First-principles data

Q: What does r2SCAN+rVV10 give for Al2C4As2N2H16S7 (C2/c)?
A: The mean atomic volume is 12.9 Å3/atom.

Task: estimate the hybrid DFT (HSE06) result for InGaN2 (P3m1).
Answer: mean atomic volume 13.4 Å3/atom

Q: What does r2SCANh give for KInBr4 (Pnna)?
A: The mean atomic volume is 36.4 Å3/atom.
Measurements on it find a volume of 35.49 Å³/atom (diffraction).

Q: What does DFT (r2SCAN) give for Pd5Se (C2/m)?
A: The mean atomic volume is 15.4 Å3/atom.

Task: estimate the DFT (r2SCAN) result for SrZrO3 (Pnma).
Answer: mean atomic volume 13.9 Å3/atom
Measurements on it find a volume of 13.79 Å³/atom (diffraction).

Task: estimate the r2SCAN+rVV10 result for CaCdSeS (P3m1).
Answer: mean atomic volume 27.9 Å3/atom

Task: estimate the DFT (r2SCAN) result for YZrNi2 (P21/m).
Answer: mean atomic volume 18.2 Å3/atom

Q: What does r2SCANh give for YPaTe4 (R-3m)?
A: The mean atomic volume is 33.5 Å3/atom.

Task: estimate the r2SCAN0 result for R-Nb2O5 (C2/m).
Answer: mean atomic volume 13.7 Å3/atom
As measured, it has a volume of 14.64 Å³/atom (diffraction).

Task: estimate the hybrid DFT (HSE06) result for CdInSbTe (R3m).
Answer: mean atomic volume 35.2 Å3/atom

Task: estimate the r2SCAN+rVV10 result for Cu2B2Se3S (C2).
Answer: mean atomic volume 16.0 Å3/atom

Task: estimate the r2SCANh result for Sr4Nb2O9 (P63/m).
Answer: mean atomic volume 15.6 Å3/atom

Q: What does DFT (r2SCAN) give for Pr2Ni (C2/m)?
A: The mean atomic volume is 27.3 Å3/atom.

Task: estimate the r2SCAN+U result for Zn2CoTeO6 (C2/c).
Answer: mean atomic volume 11.5 Å3/atom

Q: What does DFT (r2SCAN) give for MnAsO4 (P21/c)?
A: The mean atomic volume is 12.0 Å3/atom.
Experimentally, it has a volume of 11.89 Å³/atom (293 K, diffraction).

Task: estimate the PBE0 result for CrF3 (R-3c).
Answer: mean atomic volume 12.4 Å3/atom

Q: What does DFT (r2SCAN) give for Pr2Rh2Ge (C2/c)?
A: The mean atomic volume is 21.4 Å3/atom.

Task: estimate the r2SCANh result for Cu2MgGeTe4 (I-42m).
Answer: mean atomic volume 28.3 Å3/atom

Q: What does DFT (r2SCAN) give for half-Heusler ScPtSb (F-43m)?
A: The mean atomic volume is 21.4 Å3/atom.

Q: What does DFT (r2SCAN) give for full-Heusler Co2FeIn?
A: The mean atomic volume is 13.1 Å3/atom.
As measured, it has a volume of 11.67 Å³/atom (diffraction).

Task: estimate the hybrid DFT (HSE06) result for BiInTe (P21/m).
Answer: mean atomic volume 35.6 Å3/atom

Q: What does DFT (r2SCAN) give for YBiSe3 (R3m)?
A: The mean atomic volume is 29.6 Å3/atom.

Q: What does DFT (r2SCAN) give for Ba2SrTeO6 (R-3)?
A: The mean atomic volume is 15.9 Å3/atom.

Task: estimate the HSE06+D3 result for chalcopyrite BeGeP2.
Answer: mean atomic volume 16.8 Å3/atom

Q: What does DFT (r2SCAN) give for Er2CoGe2 (C2/m)?
A: The mean atomic volume is 19.1 Å3/atom.

Q: What does optB86b-vdW give for YCI (C2/m)?
A: The mean atomic volume is 24.4 Å3/atom.
As measured, it has a volume of 24.03 Å³/atom (diffraction).

Task: estimate the r2SCAN+U result for MnZrO3 (R-3).
Answer: mean atomic volume 12.3 Å3/atom

Q: What does r2SCAN+U give for tetragonal Sr2NiMoO6?
A: The mean atomic volume is 12.2 Å3/atom.
When Sr2NiMoO6 (I4/m) is measured, the volume is 12.16 Å³/atom (diffraction).

Q: What does r2SCAN+rVV10 give for InGeTe3 (R-3)?
A: The mean atomic volume is 31.8 Å3/atom.

Task: estimate the r2SCAN+rVV10 result for InSn2S4 (Cmmm).
Answer: mean atomic volume 23.8 Å3/atom

Task: estimate the hybrid DFT (HSE06) result for Li3AlH6 (R-3).
Answer: mean atomic volume 8.6 Å3/atom
Experimentally, Li3AlH6 (R-3) has a volume of 8.94 Å³/atom (diffraction).

Task: estimate the r2SCANh result for DyOF (R-3m).
Answer: mean atomic volume 12.9 Å3/atom